Calculated properties

We ran r2SCAN+rVV10 on aragonite-type lead carbonate and found that its cell volume per atom is 13.2 Å^3/atom. As measured, it has a volume of 13.54 Å³/atom (diffraction).
We ran G₀W₀@r2SCAN, plus r2SCAN's shift by spin-orbit coupling on rhombohedral perovskite cesium germanium chloride (after r2SCAN+rVV10 structural relaxation) and found that its calculated minimum direct energy gap is 3.30 eV.
We ran B3LYP on CoBr2 in P-3m1 (remark: it relaxed far from the starting structure) and found that its spin moment per Co atom is 2.65 Bohr magnetons. As measured, it has an ordered moment of 2.8 μB (for Co, neutron diffraction).
When TlInP2Se6 in No. 2 is calculated with RPBE (remark: it relaxed far from the starting structure), the cell volume per atom is 37.7 Å^3/atom. In experiments on TlInP2Se6 (P-1), the volume is 26.06 Å³/atom (175 K, diffraction).
We ran evGW0 on HgCl2 (mercuric chloride) in No. 62 (after r2SCAN+rVV10 structural relaxation) and found that its calculated energy band gap is 5.50 eV. When it is measured, the band gap is 4.4 eV.
We ran PBE+D3 on C15 LuFe2 and found that its cell volume per atom is 14.6 Å^3/atom.
When Ta5Ge3 in No. 140 is calculated with r2SCAN+D3, the unit-cell edge length a is 6.601 Å and the unit-cell parameter c is 11.967 Å. In experiments on Ta5Ge3 (I4/mcm), a = 6.599, c = 12.01 Å (α).
When TlBiTe2 (thallium bismuth telluride) in No. 166 is calculated with MS2, the calculated energy band gap is 0.28 eV.
We ran revPBE on sursassite Mn2Al3Si3O11(OH)3 and found that its spin moment per Mn atom is 4.22 Bohr magnetons.
We ran DFT (PBEsol) on marcasite ruthenium diphosphide and found that its cell volume per atom is 14.3 Å^3/atom. Experiment gives RuP2 (Pnnm) a volume of 14.42 Å³/atom (diffraction).
We ran r2SCAN, harmonic on nine-layer rhombohedral barium ruthenate (remark: without LO-TO splitting) and found that its highest phonon wavenumber at q = 0 (without LO–TO splitting) is 640 cm^-1. Experiment gives it a highest zone-centre phonon of 625 cm⁻¹ (9-layer polytype, single crystal, 300 K, Raman scattering).
When LiAlSi2O6 in No. 15 is calculated with HSE06 hybrid DFT, the cell volume per atom is 9.8 Å^3/atom. Measurements on it find a volume of 9.74 Å³/atom (diffraction).
When cubic rubidium manganese fluoride is calculated with RPBE, the static dielectric constant ε0 is 11.9. In the lab, it shows a static permittivity of 7.1 (single crystal, infrared reflectivity at room temperature).
When GdB6 in Pm-3m is calculated with optB88-vdW, the compression modulus is 169 GPa. When it is measured, the bulk modulus is 190 GPa (single crystal, 298 K, X-ray compression).
When full-Heusler Ni2HfSn in Fm-3m is calculated with DFT (PBE), the enthalpy of formation is -0.48 eV per atom.
When Ruddlesden-Popper strontium orthotitanate in No. 139 is calculated with r2SCAN0 (remark: of the electrons alone, at long wavelengths), the index of refraction is 2.00 and the birefringence is 0.0220.
We ran vdW-DF2 on YbTe in Fm-3m (remark: the same as without the splitting, since it is a metal in vdW-DF2) and found that its highest Γ-point phonon frequency including LO-TO splitting is 92.9 cm^-1. As measured, it has a zone-centre LO phonon of 145 cm⁻¹ (IR).
When Sr2YNbO6 in P21/c is calculated with DFT (PBE), the high-frequency dielectric constant ε∞ is 4.58.
We ran rev-vdW-DF2 on hcp Hf in P63/mmc and found that its compression modulus is 113 GPa. As measured, it has a bulk modulus of 109 GPa (hcp).
We ran HSEsol on cadmoselite (cadmium selenide) and found that its effective isotropic shear modulus μ is 16.6 GPa, its Young's modulus (isotropic average) is 45.4 GPa, its polycrystalline Poisson's ratio ν is 0.363, its second-order elastic constant C11 is 78.7 GPa, its second-order elastic constant C12 is 46.4 GPa and its second-order elastic constant C13 is 39.6 GPa. In the lab, it shows a shear modulus of 15.3 GPa, a Young's modulus of 41 GPa (polycrystal, 298 K), a Poisson's ratio of 0.37, a C11 of 74.6 GPa, a C12 of 46.1 GPa (wurtzite) and a C13 of 39.3 GPa (hexagonal, point group 6mm, single crystal).
When Yb (ytterbium) in No. 225 is calculated with HSEsol, the unit-cell edge length a is 5.443 Å. In the lab, Yb (Fm-3m) shows a = 5.46 Å (fcc, 298 K).
We ran HSE06+D3 on Nd4InSbS9 in No. 96 and found that its cell volume per atom is 22.9 Å^3/atom. When it is measured, the volume is 23.53 Å³/atom (293 K, diffraction).
We ran MS2 on LaAu2Ge2 in No. 139 and found that its unit-cell edge length a is 4.419 Å and its unit-cell parameter c is 10.413 Å. Measurements on it find a = 4.422, c = 10.45 Å (ThCr2Si2-type tetragonal, 300 K, powder XRD).
We ran DFT (PBE) on CdSiO3 in P21/c and found that its unit cell dimension b is 7.360 Å and its unit-cell parameter c is 15.320 Å. In experiments on it, a = 6.946, b = 7.256, c = 15.07 Å (on the paper's own axes).